With PET-MAD-S 1.6 (machine-learned potential), we obtain for InGaAl4N3P3 (Cm, monoclinic) an isotropic aggregate VP of 7.383 km s⁻¹, a vt (polycrystal) of 4.143 km s⁻¹ and a Debye temperature from elastic constants of 547.3 K.
Calculations on Mg2LaYPd2Si4 (C222, orthorhombic) with GGA-PBEsol yield an isotropic aggregate VP of 5.893 km s⁻¹, a vt (polycrystal) of 3.417 km s⁻¹ and a Debye temperature from elastic constants of 429.7 K.
Calculations on MgTaIrZn (F-43m, cubic) with GGA-PBEsol yield an isotropic aggregate VP of 4.571 km s⁻¹, a vt (polycrystal) of 2.238 km s⁻¹ and a Debye temperature from elastic constants of 301.1 K.
Calculations on CaPdGa2Si (Imm2) with GGA-PBEsol yield an isotropic aggregate VP of 4.883 km s⁻¹, a vt (polycrystal) of 2.538 km s⁻¹ and a Debye temperature from elastic constants of 323.5 K.
Calculations on LaSc4P4As (Imm2, orthorhombic) with GGA-PBEsol yield an isotropic aggregate VP of 6.217 km s⁻¹, a vt (polycrystal) of 3.562 km s⁻¹ and a Debye temperature from elastic constants of 432.5 K.
Calculations on LaYMn2Ru2P4 (C222) with HISS yield an isotropic aggregate VP of 6.242 km s⁻¹, a vt (polycrystal) of 3.843 km s⁻¹ and a Debye temperature from elastic constants of 507.1 K.
Calculations on Nb6RhPt (Pm-3, cubic) with SG4 yield an isotropic aggregate VP of 5.711 km s⁻¹, a vt (polycrystal) of 2.955 km s⁻¹ and a Debye temperature from elastic constants of 384.9 K.
Calculations on Mo6PtAl (Pm-3, cubic) with PET-OMAD-S (machine-learned potential) yield an isotropic aggregate VP of 6.174 km s⁻¹, a vt (polycrystal) of 3.417 km s⁻¹ and a Debye temperature from elastic constants of 459.1 K.
With PET-OMAD-S (machine-learned potential), we obtain for ZrV3C4 (Pm-3m, cubic) an isotropic aggregate VP of 8.974 km s⁻¹, a vt (polycrystal) of 5.227 km s⁻¹ and a Debye temperature from elastic constants of 807.2 K.
With PET-OMat-S (machine-learned potential), we obtain for ZnLaScCd (F-43m, cubic) an isotropic aggregate VP of 3.469 km s⁻¹, a vt (polycrystal) of 1.604 km s⁻¹ and a Debye temperature from elastic constants of 183.8 K.
With PET-OMAD-S (machine-learned potential), we obtain for TaNbW2 (Fm-3m) an isotropic aggregate VP of 4.347 km s⁻¹, a vt (polycrystal) of 1.929 km s⁻¹ and a Debye temperature from elastic constants of 254.4 K.
With GGA-PBEsol, we obtain for InAl3P2Sb2 (Cm, monoclinic) an isotropic aggregate VP of 5.056 km s⁻¹, a vt (polycrystal) of 2.758 km s⁻¹ and a Debye temperature from elastic constants of 310.5 K.
With GGA-PBEsol, we obtain for CsTlCu2Br3Cl (P1, triclinic) an isotropic aggregate VP of 1.722 km s⁻¹, a vt (polycrystal) of 0.857 km s⁻¹ and a Debye temperature from elastic constants of 89.54 K.
Calculations on ZrPtCoZn (I-4m2, tetragonal) with HSE yield an isotropic aggregate VP of 4.557 km s⁻¹, a vt (polycrystal) of 2.242 km s⁻¹ and a Debye temperature from elastic constants of 299.4 K.
Calculations on CdZn2HgSeTe3 (Cm, monoclinic) with N12 yield an isotropic aggregate VP of 3.332 km s⁻¹, a vt (polycrystal) of 1.737 km s⁻¹ and a Debye temperature from elastic constants of 186.3 K.
Calculations on HfCo3B (Pm-3m) with HSE yield an isotropic aggregate VP of 6.100 km s⁻¹, a vt (polycrystal) of 3.351 km s⁻¹ and a Debye temperature from elastic constants of 499.9 K.
Calculations on ZrRuRhGa (F-43m, cubic) with SevenNet-l3i5 (machine-learned potential) yield an isotropic aggregate VP of 5.095 km s⁻¹, a vt (polycrystal) of 1.921 km s⁻¹ and a Debye temperature from elastic constants of 258.2 K.
With GGA-PBEsol, we obtain for Cd2MgZn3S6 (P1) an isotropic aggregate VP of 4.953 km s⁻¹, a vt (polycrystal) of 2.437 km s⁻¹ and a Debye temperature from elastic constants of 293.2 K.
With GGA-PBEsol, we obtain for HfIn3N4 (Pm-3m, cubic) an isotropic aggregate VP of 5.357 km s⁻¹, a vt (polycrystal) of 2.673 km s⁻¹ and a Debye temperature from elastic constants of 383.1 K.
Calculations on In2Ga3AlNP5 (Cm) with PET-MAD-S 1.6 (machine-learned potential) yield an isotropic aggregate VP of 5.738 km s⁻¹, a vt (polycrystal) of 3.237 km s⁻¹ and a Debye temperature from elastic constants of 393.2 K.
Calculations on HfTiMoCo (P4mm) with GGA-PBEsol yield an isotropic aggregate VP of 4.909 km s⁻¹, a vt (polycrystal) of 2.324 km s⁻¹ and a Debye temperature from elastic constants of 314.1 K.
With PET-OMAD-S (machine-learned potential), we obtain for RuAl3 (Pm-3n, cubic) an isotropic aggregate VP of 6.573 km s⁻¹, a vt (polycrystal) of 3.458 km s⁻¹ and a Debye temperature from elastic constants of 474.4 K.
Experimentally, Mo3Ir (Pm-3n) has a Debye temperature of 452 K (calorimetric, specific heat). With PET-OMAD-S (machine-learned potential), we obtain for Mo3Ir (Pm-3n) an isotropic aggregate VP of 5.589 km s⁻¹, a vt (polycrystal) of 2.739 km s⁻¹ and a Debye temperature from elastic constants of 370.9 K.
With PET-MAD-S 1.6 (machine-learned potential), we obtain for HfAuIn (F-43m, cubic) an isotropic aggregate VP of 3.741 km s⁻¹, a vt (polycrystal) of 1.819 km s⁻¹ and a Debye temperature from elastic constants of 216.9 K.